## ordered WSi₀.₅Ge₁.₅ in No. 38
DFT-PBEsol results
E_f: -0.12 eV atom⁻¹

## NaRhSe₂ in No. 166
LAK results
remark: doubtful: it includes the strain energy of another functional's geometry
E_f: -0.82 eV atom⁻¹

## VPt2Ga in P63/mmc
mBEEF results
remark: doubtful: it includes the strain energy of another functional's geometry
E_f: -0.60 eV atom⁻¹

## eta-AuSn₄ in No. 68
DFT-HSE06 results
remark: doubtful: it includes the strain energy of another functional's geometry
E_f: 0.00 eV atom⁻¹
experimental value: AuSn4 (η, Aea2): formation enthalpy = -38.7 kJ/mol (273 K)

## boron monoselenide (BSe), two-dimensional (2D) nanosheet
rVV10 results
E_f: -0.04 eV atom⁻¹

## MgMnMo2O8 in P-1, 2 + 2 superlattice
DFT-r2SCAN results
remark: not the ground state
E_f: -2.37 eV atom⁻¹

## BeMgCdSSe₂ in No. 31, (2,2) superlattice
optPBE-vdW results
remark: doubtful: it includes the strain energy of another functional's geometry
E_f: -0.94 eV atom⁻¹

## TaPt₂Ni in No. 139
WC results
E_f: -0.66 eV atom⁻¹

## Cs₂CeI₅Br in No. 8
DFT-PBEsol results
E_f: -1.63 eV atom⁻¹

## TiPtNiCd in No. 119
RPA@r2SCAN results
remark: doubtful: it includes the strain energy of another functional's geometry
E_f: -0.46 eV atom⁻¹

## NiZnGa in No. 131
DFT-r2SCAN results
E_f: -0.29 eV atom⁻¹

## Ti₆SnPb in No. 200, (1,1) superlattice
MACE-MPA-0 (machine-learned potential) results
E_f: -0.19 eV atom⁻¹

## HfPdNiAl in No. 216
DFT-HSE06 results
remark: doubtful: it includes the strain energy of another functional's geometry
E_f: -0.78 eV atom⁻¹

## Re2S2TeSe in P-4m2, 2 + 2 superlattice
PET-MAD-S 1.6 (machine-learned potential) results
E_f: -0.54 eV atom⁻¹

## V₂Rh in No. 12
PET-OMAD-S (machine-learned potential) results
E_f: -0.27 eV atom⁻¹

## ordered Cs₀.₅K₀.₅BaSb in No. 187, (2,2) superlattice
DFT-HSE06 results
E_f: -0.91 eV atom⁻¹

## ordered Ni₂Al₀.₅Ga₀.₅SiGe₂ in No. 1, (2,2) superlattice
PET-OMat-S (machine-learned potential) results
E_f: -0.30 eV atom⁻¹

## B19 TiAu martensite
DFT-HSE06 results
remark: doubtful
E_f: -0.46 eV atom⁻¹

## Sr₂AlInSn₃ in No. 12, (2,2) superlattice
DFT-r2SCAN results
E_f: -0.42 eV atom⁻¹

## Ca4CdSnPb in R-3m, 2 + 2 superlattice
r2SCAN+rVV10 results
remark: doubtful: it includes the strain energy of another functional's geometry
E_f: -0.62 eV atom⁻¹

## ordered Hf₀.₅Zr₀.₅S₀.₅Se₁.₅ in No. 6
rev-vdW-DF2 results
E_f: -1.45 eV atom⁻¹

## Ag₂PbS₃ in No. 36
DFT-r2SCAN results
E_f: -0.16 eV atom⁻¹

## rock-salt strontium oxide in No. 225
AM05 results
E_f: -2.87 eV atom⁻¹
experimental value: formation enthalpy = -592 kJ/mol (298 K, Kubaschewski thermochemical tables)

## U2SbAsSe2 in P-4m2, 1 + 1 superlattice
DFT-HSE06 results
remark: doubtful: it includes the strain energy of another functional's geometry
E_f: -1.38 eV atom⁻¹